Simulation summary

crystal; space group; system; method; volume [Å³/atom]; observed
Co4Ga2MgW; No. 123; -; r²SCAN; 12.4; -
BaIn2Ir; No. 63; biaxially strained by +0.5% in the (001) plane; SevenNet-0 (machine-learned potential); 27.0; unstrained BaIn2Ir (Cmcm): volume = 25.71 Å³/atom (diffraction)
InAlPAs; Pmm2; -1.5% uniaxial strain along [001]; PBEsol; 23.9; -
Ba3In2O6; No. 139; biaxially strained by -0.8% in the (001) plane; r²SCAN; 17.2; unstrained Ba3In2O6 (I4/mmm): volume = 17.29 Å³/atom (diffraction)